GGA-PBEsol predicts that mullite-type Bi2Al4O9 has a m_h* (harmonic average over directions) of 1.904 m_e.
PET-OMat-S (machine-learned potential) gives Zn5SeTe4 [Imm2] a formation enthalpy of -0.51 eV atom⁻¹.
r²SCAN gives trigonal W2MoO9 [#164] a mean atomic volume of 13.7 Å3/atom.
r²SCAN gives Mg4Zn3O7 [R-3m] an a-axis lattice constant of 2.993 Å, a lattice constant c of 51.33 Å, a mass density of 5.072 g/cm³ and an avg. NN distance r_NN of 2.112 Å.
PBE+D3(BJ) predicts that trigonal NbMo3S4Se4 [#156] (+4.5% biaxial strain in the (0001) plane, other dimensions held) has a computed bandgap of 0.00 eV.
rSCAN gives TiSi [Cmmm] (+0.5% uniaxial strain along [001]) a density of states N(E) averaged over approximately E_F ± 0.2 eV of 0.539 states/eV per atom.
GGA-PBEsol predicts that a two-dimensional (2D) nanosheet of TiFeCl6 has a workfunction of 5.69 eV.
GGA-PBEsol predicts that Ba2PbSnO6 [P4/mmm] has a formation enthalpy of -2.03 eV atom⁻¹.
PET-OMAD-S (machine-learned potential) predicts that hexagonal TiMoAlC [#187] has a mean atomic volume of 13.2 Å3/atom.
GGA-PBEsol gives SrCaPCl [P4/mmm] a mean atomic volume of 26.2 Å3/atom.
GGA-PBE predicts that tetragonal RbKCl2 [#123] (-0.8% uniaxial strain along [001]) has a mean ε_trans of 0.087 %.
r²SCAN gives orthorhombic InGa2AlSb4 [#25] an effective mass of electrons of 0.04 m_e.
PBE+D3(BJ) gives TiAsCl [P3m1] (remark: without LO-TO splitting) an ω_max(Γ) of 320 cm⁻¹.
GGA-PBE predicts that orthorhombic ditantalum pentoxide [#55] has a relative energy E_rel (reference: Pmmn structure) of 60.30 meV/atom.
GGA-PBEsol gives pyrochlore Hg2Nb2O7 (-0.5% biaxial strain in the (001) plane) a mass density of 8.172 g/cm³, an avg. NN distance r_NN of 2.046 Å, a min. Nb–1NN distance of 1.962 Å, a maximum distance from Nb to its first-shell neighbors of 1.970 Å and a lattice strain perpendicular to the (001) planes of 0.471 %.
LAK gives a two-dimensional (2D) nanosheet of BiSb5Te9 (+2% uniaxial strain in its plane, at right angles to a shortest lattice vector) a VBM depth below vacuum of 5.21 eV.
PBE+D3(BJ) predicts that trigonal InGa3Se4 [#156] (-1.5% uniaxial strain along [11-20]) has a mean atomic volume of 25.4 Å3/atom.
Stillinger-Weber (force field) predicts that trigonal Zn4S3Se [#156] (+1.5% biaxial strain in the (11-20) plane) has an E_strained − E_unstrained of 3.292 meV/atom and an average in-plane normal stress (+ tensile, − compressive) of 1.667 GPa.
PBE+D3(BJ) predicts that trigonal TaNBr [#164] (+3% biaxial strain in the (0001) plane) has a lattice strain perpendicular to the (0001) planes of -1.751 %.
GGA-PBE predicts that orthorhombic TaSi [#65] has a lowest optical phonon frequency at Γ (imaginary shown as negative) of -97.92 cm⁻¹.
GGA-PBEsol gives InKH2O2 [C2] a formation enthalpy of -1.10 eV atom⁻¹.
GGA-PBEsol predicts that hexagonal Mn2AlAs3 [#187] (at 6 GPa) (remark: doubtful: the run may have ended in a false, metastable or unconverged electronic or spin state) has an a-axis lattice constant of 3.671 Å, a lattice constant c of 7.951 Å, a mass density of 6.470 g/cm³, an avg. NN distance r_NN of 2.463 Å, a min. Mn–1NN distance of 2.424 Å and a maximum distance from Mn to its first-shell neighbors of 2.695 Å.
GW (G₀W₀@PBE) gives 1T-HfS2 [P-3m1] (+1.5% shear strain between [1-100] and [0001]) a computed bandgap of 1.78 eV. Experimentally, unstrained HfS2 (1T layered, P-3m1) has a band gap of 2.0 eV.
GGA-PBEsol gives cubic CoAl3 [#221] (-1.5% uniaxial strain along [111]) a lowest optical phonon frequency at Γ (imaginary shown as negative) of 146.5 cm⁻¹.